First-principles data

alpha-diboron trioxide (space group P3$_1$21, #152) (initialized in the P31 phase) was studied in LDA (remark: doubtful: it includes the strain energy of another functional's geometry), where its formation energy equals -2.67 eV/atom. Experimentally, it has a formation enthalpy of -1272.8 kJ/mol, or -2.6383 eV/atom (hexagonal, 298 K).
Within PBEsol, Ba2LuBiO6 (space group Fm-3m) is found to have a volume of 15.4 Å³ per atom.
TiMoGe$_2$Si$_2$ (space group F222, #22) was studied in HSE06, where its volume equals 14.4 Å³ per atom.
Ca$_5$Pt$_2$Sn (space group I4/mcm, #140) was studied in SevenNet-l3i5 (machine-learned potential) (remark: without LO-TO splitting), where its top zone-centre optical mode equals 194 cm-1.
SnGeS$_3$ (space group P-31m, #162) was studied in rev-vdW-DF2, where its formation energy equals -0.41 eV/atom.
Within WC, InBiS$_2$ (space group R-3m, #166) is found to have an electronic DOS in a window of about ±0.2 eV centered on the Fermi energy of 0.141 states/eV per atom, a G$_{VRH}$ of 17.48 GPa, an isotropic Young's modulus in the Voigt–Reuss–Hill (VRH) scheme of 47.98 GPa, a c$_{11}$ of 86.20 GPa, a c$_{12}$ of 38.45 GPa and a c$_{13}$ of 34.02 GPa.
Within PBEsol, Ge$_7$C (space group Pmm2, #25) (biaxial ε$_∥$ = +2%, (010) plane) is found to have a theoretical VBM–CBM gap of 0.00 eV.
Within r2SCAN, NbMoRu$_2$Co$_2$ (space group Cm, #8) (biaxially strained by -1.5% in the (001) plane, cell otherwise fixed) is found to have an electronic DOS in a window of about ±0.4 eV centered on the Fermi energy of 0.970 states/eV per atom.
TiNi$_4$ (space group R-3m, #166) was studied in BEEF-vdW, where its volume equals 12.0 Å³ per atom.
iron digermanide (space group P4/mmm, #123) (AFM, alternating (001) planes) was studied in WC (remark: doubtful: it includes the strain energy of another functional's geometry), where its energy difference E − E(FM start) equals -0.87 meV per Fe atom.
Within SevenNet-0 (machine-learned potential), UCr$_2$ (space group Imma, #74) is found to have a lowest optical phonon frequency at Γ (imaginary shown as negative) of 60.15 cm-1.
Within N12-SX, orthorhombic RbLi2BrCl2 (space group Immm) (+0.8% strain applied along the [010] axis) (remark: doubtful) is found to have a hole effective mass m$_h$* harmonically averaged over directions of 1.516 m_e.
orthorhombic-I zirconium(IV) oxide (space group Pbca, #61) (biaxial ε$_∥$ = +1.6%, (001) plane) was studied in PBEsol, where its volume equals 11.4 Å³ per atom. In the lab, unstrained ZrO2 (P21/c) shows a volume of 11.73 Å³/atom (298 K, diffraction).
Within evGW0@PBEsol, Au$_2$CdSiSe$_4$ (space group Pmn2$_1$, #31) is found to have a theoretical smallest direct gap of 1.853 eV and a median of the optical transition energies of 5.092 eV.
Within r2SCAN, Zn$_2$Sn$_2$AsP$_2$Sb (space group P1, #1) is found to have a hole effective mass m$_h$* harmonically averaged over directions of 0.107 m_e.
Within PET-MAD-S 1.6 (machine-learned potential), Ba$_3$Ge$_4$ (space group Cmmm, #65) (biaxially strained by -1.5% in the (001) plane, cell otherwise fixed) is found to have an E(ε) − E(0) of 4.016 meV/atom and a mean in-plane normal stress in the tension-positive convention of -1.415 GPa.
Within B3PW91, K$_2$Li$_2$TiSe$_4$ (space group C222, #21) is found to have a strong-absorption onset (α = 10 μm⁻¹) of 3.776 eV, a reflectivity R(λ = 589 nm) of 13.46 %, a refractive index at 589 nm of 2.159, an imaginary refractive index (589 nm) of 0.000, a refractive index at 193 nm of 1.932 and an imaginary refractive index (193 nm) of 0.651.
Within PBEsol, TiRuCu (space group I4mm, #107) is found to have a volume of 13.6 Å³ per atom.
Mg$_4$HgSe$_5$ (space group R-3m, #166) was studied in PBEsol, where its theoretical smallest direct gap equals 0.686 eV.
Within r2SCAN, Hf8Zn (space group I4/mmm) (at 3 GPa) is found to have an electronic DOS in a window of about ±0.2 eV centered on the Fermi energy of 0.862 states/eV per atom.
Within BEEF-vdW, Nb$_4$Ru$_2$NiAl$_9$ (space group P4mm, #99) is found to have a formation energy of -0.32 eV/atom.
Ca$_8$Ir (space group Fm-3m, #225) was studied in SG4, where its lowest optical phonon frequency at Γ (imaginary shown as negative) equals 60.63 cm-1.
Within PBEsol, AlB2-type WB2 (space group P6/mmm) is found to have a B$_0$ of 342 GPa. In experiments on WB2 (P63/mmc), the bulk modulus is 349 GPa (powder, ultrasonic).
niobium gallium carbide MAX phase was studied in OFR2, where its electronic DOS in a window of about ±0.2 eV centered on the Fermi energy equals 0.439 states/eV per atom.
high quartz (silicon(IV) oxide) was studied in PBEsol, where its energy relative to the P41212 phase equals 6.93 meV/atom.
Lu$_2$AsBi (space group P4/nmm, #129) was studied in HSE06 (remark: doubtful: the cell is unstable against strain in DFT), where its c$_{11}$ equals -169.0 GPa, its c$_{12}$ equals 276.9 GPa, its c$_{13}$ equals 30.82 GPa, its c$_{33}$ equals 74.16 GPa and its c$_{44}$ equals -9.67 GPa.
Within LDA (VWN), trititanium aluminide (space group P6$_3$/mmc, #194) is found to have a theoretical VBM–CBM gap of 0.00 eV. When Ti3Al (P63/mmc) is measured, the band gap is 0 eV (metallic, no gap).
Within PBEsol, PdAgZnAl (space group F-43m, #216) is found to have a B$_0$ of 143 GPa.
Within PBEsol, epsilon-Fe2N-type tungsten hemicarbide (biaxial ε$_∥$ = +2%, (11-20) plane) is found to have a volume of 12.6 Å³ per atom.
TaWS2Se2 (space group P-3m1) was studied in rVV10, where its volume equals 20.7 Å³ per atom.
Heusler MnFe$_2$Si was studied in optPBE-vdW, where its magnetic moment equals 0.75 Bohr magnetons per atom. Experimentally, it has a saturation moment per atom of 0.525 μB (magnetization).
Within RPA@r2SCAN, W2CoPtSi2 (space group R-3m) is found to have a formation energy of 0.41 eV/atom.